As measured, BiGaO6Te (P312) has a band gap of 3.49 eV (298 K, UV-vis diffuse reflectance). With WC, we obtain for trigonal BiGaO6Te [P312] a calculated smallest direct gap of 2.506 eV.